First-principles data

[PBEsol] hexagonal YFe5 [P6/mmm]: E_f = -0.05 eV atom⁻¹
[PBE] rhombohedral HfZr4S10 [R-3m]: E_f = -1.28 eV atom⁻¹
[rev-vdW-DF2] hexagonal CoBN2 [P-6m2]: E_f = 0.09 eV atom⁻¹
[PBEsol] orthorhombic Li2VNbO6 [Amm2]: E_f = -2.42 eV atom⁻¹
[PBE] cubic Zn6MnO8 [Fm-3m]: E_f = -1.39 eV atom⁻¹
[LAK] monoclinic Ge4WPbO8 [P2/m] (remark: doubtful: it includes the strain energy of another functional's geometry): E_f = -1.39 eV atom⁻¹
[r2SCAN] high quartz (SiO2) (remark: doubtful: it includes the strain energy of another functional's geometry): E_f = -3.04 eV atom⁻¹; vs experimental value: SiO2 (amorphous): formation enthalpy -903.49 kJ/mol (298.15 K)
[LAK] Lu6AuHg [Pm-3] (remark: doubtful: it includes the strain energy of another functional's geometry): E_f = -0.09 eV atom⁻¹
[RPBE] monoclinic Zr8C3N5 [Cm] (remark: doubtful: it includes the strain energy of another functional's geometry): E_f = -1.35 eV atom⁻¹
[revTPSS] C15 MgZn2, initial space group Fd-3m (remark: doubtful: it includes the strain energy of another functional's geometry): E_f = -0.13 eV atom⁻¹; vs experimental value: MgZn2 (P63/mmc): formation enthalpy -32.7 kJ/mol (298 K, tin solution calorimetry)
[PBE+D3(BJ)] trigonal Na2ZnSiSe4 [P-3m1]: E_f = -0.34 eV atom⁻¹
[LDA] SnO [Cmce], started as Cmce (form 1) (remark: doubtful: it includes the strain energy of another functional's geometry): E_f = -1.40 eV atom⁻¹; vs experimental value: SnO (tetragonal, P4/nmm): formation enthalpy -280.71 kJ/mol (298 K)
[PBEsol] TaNb2P3 [I4/mmm]: E_f = -0.63 eV atom⁻¹
[PET-OMat-S (machine-learned potential)] PtPdGeSi [Pmc21]: E_f = -0.52 eV atom⁻¹
[PBE] rhombohedral BePbSSe [R3m] (remark: doubtful: it relaxed to a cell whose proportions differ from the given one's by over 8%): E_f = -0.49 eV atom⁻¹
[PBE+U] CuCoNiF6 [P42nm]: E_f = -2.16 eV atom⁻¹
[PBE+U] monoclinic Gd3IrNi [C2/m]: E_f = -0.52 eV atom⁻¹
[SevenNet-l3i5 (machine-learned potential)] trigonal V2NbN3 [P-3m1]: E_f = -0.97 eV atom⁻¹
[PBEsol] hexagonal Ta2NbN3 [P-62c]: E_f = -1.34 eV atom⁻¹
[PET-OMAD-S (machine-learned potential)] Nb3WMo3 [R3m]: E_f = 0.33 eV atom⁻¹
[PET-OMat-S+D3(BJ) (machine-learned potential)] triclinic Sb4SeTe5 [P1]: E_f = -0.15 eV atom⁻¹
[PBE+U] Eu2Re3Os [P63/mmc]: E_f = 0.33 eV atom⁻¹
[PBEsol] hexagonal Au2Ge [P6_3/mmc]: E_f = 0.07 eV atom⁻¹
[PET-OMat-S (machine-learned potential)] hexagonal BiNbTe4 [P-6m2] (remark: doubtful: it includes the strain energy of another functional's geometry): E_f = -0.12 eV atom⁻¹
[PBE] monoclinic HfNbSi2O8 [P2]: E_f = -2.67 eV atom⁻¹
[PBE] orthorhombic ScSbSeTe2 [Imm2]: E_f = -0.46 eV atom⁻¹
[r2SCAN] AgGaO2 [P4/mmm] (remark: doubtful: it includes the strain energy of another functional's geometry): E_f = -0.84 eV atom⁻¹
[SevenNet-0 (machine-learned potential)] monoclinic AlZrTaC3 [C2/c]: E_f = -0.43 eV atom⁻¹
[PBE] hexagonal LuMn2NiGa2 [P-62m]: E_f = -0.26 eV atom⁻¹
[PBE] hexagonal Co2PI [P-6m2]: E_f = 0.03 eV atom⁻¹
[LDA] trigonal W2SeTe3 [P-3m1], P-3m1-type order, 5% pairs of dissimilar atoms (remark: doubtful: it includes the strain energy of another functional's geometry): E_f = -0.16 eV atom⁻¹
[PBE+U] monoclinic Li3CrNi4O8 [C2/m]: E_f = -1.68 eV atom⁻¹